Formula	Symmetry	Case	Theory	Calculated smallest direct gap [eV]	expt.
CsCl-type CsAu	Pm-3m	under uniaxial strain of +1% in the [110] direction	B3LYP	2.642	-
AlB3P4	P-6m2	-	HSE06	1.114	-
ordered Mg0.5Zn0.5O	P3m1	biaxially strained by +1.6% in the (0001) plane	HSE06@PBE	3.432	Mg0.5Zn0.5O (alloy, P63mc): band gap = 4.5 eV (film)
GaPSe4	I-4	biaxially strained by -1.2% in the (001) plane	HSE06@PBE	2.789	-
CsCaI2Br	Pmmm	biaxially strained by +2% in the (001) plane	LDA	3.309	-
InGaN2	P3m1	-	HSE06	1.064	In0.5Ga0.5N (alloy, wurtzite, P63mc): band gap = 1.75 eV (film, 295 K, optical absorption)
WO3	P-421m	-	HSE06@PBE	2.796	WO3 (P21/c): smallest direct gap = 3.5 eV (direct optical gap, photoelectrochemical)
YScAlN3	Amm2	-	PBE0	2.270	-
Cd4GeS6	Cc	-	HSE06	2.513	band gap = 2.49 eV (single crystal, direct, photocurrent quantum yield spectra)
Cs2Pb2Cl3Br3	Pmmm	-	HSE03	2.072	CsPbBr1.5Cl1.5 (alloy, Pnma): band gap = 2.6 eV (diffuse reflectance)
Cs4GaNbBr12	R-3m	-	HSE06@PBE	1.825	-
Sc2InN3	P-3m1	biaxially strained by +2% in the (0001) plane	GW (G0W0 from PBE)	3.283	-